DFT results

With PBEsol, we obtain for Zr3Ir2RhIn3 (P-62m, No. 189) a V/N of 18 Å3/atom.
With SevenNet-0 (machine-learned potential), we obtain for SnSb3 (I4/mmm, No. 139) a V/N of 30 Å3/atom.
With SevenNet-0 (machine-learned potential), we obtain for Pd6AuCu2Sn3 (Pmmm, No. 47) (under biaxial strain of -0.75% in the (010) plane) a V/N of 16 Å3/atom.
With MACE-MPA-0 (machine-learned potential), we obtain for Cu4Hg2SnGeTe8 (Amm2, No. 38) a V/N of 31 Å3/atom.
With r2SCAN, we obtain for Pb7Bi2 (P-31m, No. 162) (under biaxial strain of -0.8% in the (0001) plane) a V/N of 31 Å3/atom.
With PBEsol, we obtain for Hf5Zn3 (P4/mmm) (-2% biaxial strain in the (001) plane) a V/N of 18 Å3/atom.
Calculations on In4Ga2P5As (P3m1, No. 156) (+3% [1-100] uniaxial strain) with GFN1-xTB (tight binding) yield a V/N of 25 Å3/atom.
With PBEsol, we obtain for Li3BiO4 (I-43m, No. 217) a V/N of 10 Å3/atom.
With HSE06, we obtain for Sr4Ni3Sb (Pmm2, No. 25) a V/N of 28 Å3/atom.
With r2SCAN, we obtain for CrOF2 (P4/mmm, No. 123) (remark: not the ground state) a V/N of 13 Å3/atom.
In experiments on UIn3 (Pm-3m), the volume is 24.35 Å³/atom (diffraction). With r2SCAN, we obtain for UIn3 (Pm-3m) (remark: not the ground state) a V/N of 25 Å3/atom.
In experiments on unstrained Nb3Si (Pm-3m), the volume is 18.79 Å³/atom (diffraction). With PET-OMat-S (machine-learned potential), we obtain for A15 Nb3Si (under biaxial strain of -1.2% in the (111) plane) a V/N of 17 Å3/atom.
With r2SCAN+D3(BJ), we obtain for VPtSe3Te (Cm) a V/N of 22 Å3/atom.
Experimentally, NbAs (I41md) has a volume of 17.39 Å³/atom (diffraction). With LAK, we obtain for NbAs (I4_1md, No. 109) a V/N of 18 Å3/atom.
With r2SCAN, we obtain for Sn2P3O10 (Cm, No. 8) a V/N of 13 Å3/atom.
Calculations on Fe2Co (P-3m1) (+1.2% biaxial strain in the (0001) plane) with r2SCAN yield a V/N of 12 Å3/atom.